Simulation summary

Crystal, Space group, System, Method, Atomic volume [Å3/atom], lab value
Ga5N4Sb, I-4m2, -, PBEsol, 14.3, -
Cu-Zr compound CuZr, Pm-3m, -, PET-OMat-S (machine-learned potential), 17.4, -
gadolinium europium oxide Gd2EuO3, Imm2, "ε_[100] = +1.5%, uniaxial", PBE, 20.0, -
iridium antimonide IrSb3, Im-3, -, r2SCAN, 25.4, volume = 24.73 Å³/atom (diffraction)